Computed values

r²SCAN predicts that Ga (space group Cmce) has a near-Fermi-level density of states (DOS, window half-width ≈ 0.2 eV) of 0.182 states/eV per atom.
LDA gives Ga$_3$Ti$_2$Hf$_3$ (space group P6$_3$/mcm) (+2.4% (0001) biaxial strain) a V/N of 17.5 Å^3/atom.
WC predicts that In$_2$NiCo (space group P4/mmm) has a theoretical E$_g$ of 0.00 eV.
PW91 gives TiAl$_2$SrO$_6$ (space group R32) a ΔH$_f$ of -2.83 eV/atom.
PBEsol gives PdIr$_3$ (space group Pm$\bar{3}$m) a density of 20.03 g cm⁻³, an average nearest-neighbour interatomic distance of 2.715 Å, an a-axis length of 3.840 Å and an average Ir-site bond length (12 nearest neighbors) of 2.715 Å.
SevenNet-l3i5 (machine-learned potential) predicts that CSi11 (space group P3m1) has a ΔH$_f$ of 0.14 eV/atom.
In experiments on GaAs (zincblende, F-43m), the bulk modulus is 75.5 GPa (300 K). PBE predicts that 2H-GaAs has a bulk modulus B$_0$ of 61 GPa.
r²SCAN gives Mg$_3$S$_2$Se (space group Cm) a density of 2.520 g cm⁻³, an average nearest-neighbour interatomic distance of 2.466 Å, an a-axis length of 14.92 Å, a b of 4.085 Å, a lattice constant c of 9.651 Å and a conventional unit-cell parameter β of 104.6 °.
PBEsol gives a sheet of In4Ga2Se5S (+1.5% biaxial strain in its plane) (remark: doubtful) a hole conductivity effective mass (directional harmonic mean) of 2.878 m_0.
PBE gives VCrO$_3$ (space group R32) (-2% (0001) biaxial strain) a strain along the (0001) plane normal of 1.962 %.
LDA predicts that a free-standing 2D crystal of NiBr$_2$ has a lowest Γ-point phonon frequency excluding acoustic modes (imaginary reported as negative) of 112.9 cm⁻¹.
PBEsol predicts that GeY$_2$O$_4$ (space group I4/mmm) has a near-Fermi-level density of states (DOS, window half-width ≈ 0.2 eV) of 0.277 states/eV per atom.
CHGNet 0.3.0 (machine-learned potential) predicts that MnBaGe (space group P4/nmm) (-0.8% (001) biaxial strain) has a strain energy per atom of 0.479 meV per atom and a mean in-plane normal stress in the tension-positive convention of -0.322 GPa.
r²SCAN gives MoSnTi$_2$S$_8$ (space group C2/m) (strained +5.4% in shear between [010] and [100]) a near-Fermi-level density of states (DOS, window half-width ≈ 0.4 eV) of 0.380 states/eV per atom.
PET-OMat-S (machine-learned potential) gives ordered GeSe$_{0.25}$S$_{0.75}$ (space group Pm$\bar{3}$m) (remark: without LO-TO splitting) an ω$_{max}$(Γ) of 141 cm⁻¹.
In the lab, NbN (Fm-3m) shows a bulk modulus of 319 GPa (on a polycrystal). PET-OMat-S (machine-learned potential) gives cubic NbN a bulk modulus B$_0$ of 268 GPa.
PBE predicts that sinoite (Si$_2$N$_2$O) (uniaxial [100] strain of +2%) has a theoretical E$_g$ of 5.10 eV.
PET-OMAD-S (machine-learned potential) predicts that Mo$_3$Ta (space group R$\bar{3}$m) has a V/N of 15.8 Å^3/atom.
HSE06 predicts that Li6ZnO4 (space group P42/nmc) has a theoretical E$_g$^dir of 5.296 eV.
r²SCAN gives W2MoN3 (space group Imm2) an a-axis length of 2.860 Å, a b of 17.28 Å, a lattice constant c of 4.961 Å, a density of 13.70 g cm⁻³, an average nearest-neighbour interatomic distance of 2.163 Å and a shortest W–neighbor distance in the first coordination shell of 2.148 Å.
r²SCAN gives Zr$_2$BaPbO$_6$ (space group P4/mmm) (uniaxially strained by +2% along [100], zero transverse strain) a strain energy per atom of 5.049 meV per atom and a longitudinal stress in uniaxial tension (+) or compression (−) of 5.737 GPa.
PBE predicts that Ni$_3$Pd$_3$Na$_2$Ge$_4$ (space group P6/mmm) has a V/N of 16.8 Å^3/atom.
PBE gives AlIn$_2$As$_3$ (space group I$\bar{4}$m2) ((110) plane strained biaxially by -3.6%, remaining dimensions unchanged) a hole conductivity effective mass (directional harmonic mean) of 0.086 m_0, a strain energy per atom of 29.46 meV per atom and a mean in-plane normal stress in the tension-positive convention of -5.162 GPa.
BLYP gives Ti2RuAl (space group P4/mmm) (remark: doubtful: it includes the strain energy of another functional's geometry) a ΔH$_f$ of -0.46 eV/atom.
PBEsol gives delafossite AgLuO$_2$ (space group R$\bar{3}$m) (uniaxial [11$\bar{2}$0] strain of +1.5%) a lowest Γ-point phonon frequency excluding acoustic modes (imaginary reported as negative) of 78.02 cm⁻¹, a ⟨ε$_∞$⟩ of 5.348 and a long-wavelength refractive index n$_∞$ averaged over polarisation directions of 2.313.
GFN1-xTB (tight binding) predicts that ordered Si$_{0.5}$Ge$_{0.5}$ (space group Imm2) (uniaxial [100] strain of -0.8%) has a strain energy per atom of 0.498 meV per atom and a longitudinal stress in uniaxial tension (+) or compression (−) of -0.870 GPa.
PBEsol gives ordered Sn$_{0.5}$Si$_{0.5}$O$_2$ (space group Pc) (uniaxial [010] strain of +3%) an a-axis length of 5.221 Å, a b of 5.485 Å, a lattice constant c of 9.042 Å, a density of 3.311 g cm⁻³, an average nearest-neighbour interatomic distance of 1.686 Å and a shortest Sn–neighbor distance in the first coordination shell of 1.940 Å.
HSE06@PBE gives Al$_2$GaInSb$_4$ (space group Cm) (uniaxial [001] strain of -1%) a theoretical E$_g$ of 1.08 eV.
mBJ predicts that BiLiO$_3$ (space group R$\bar{3}$c) has an effective mass of electrons of 0.67 m_0.
PET-OMat-S (machine-learned potential) predicts that L10 NiFe (space group P4/mmm) (-1% (001) biaxial strain) has a strain energy per atom of 1.611 meV per atom and a mean in-plane normal stress in the tension-positive convention of -2.351 GPa.
PBEsol predicts that NbLi$_4$O$_4$ (space group I4/m) ((001) plane strained biaxially by +1.5%, remaining dimensions unchanged) (remark: doubtful: the k-mesh, or the interpolation on it, may be too coarse) has a near-Fermi-level density of states (DOS, window half-width ≈ 0.2 eV) of 0.031 states/eV per atom.
GW (G0W0 from PBE) gives HfGe$_2$TiO$_8$ (space group C2/m) ((010) plane strained biaxially by +2%, remaining dimensions unchanged) a theoretical E$_g$ of 2.99 eV.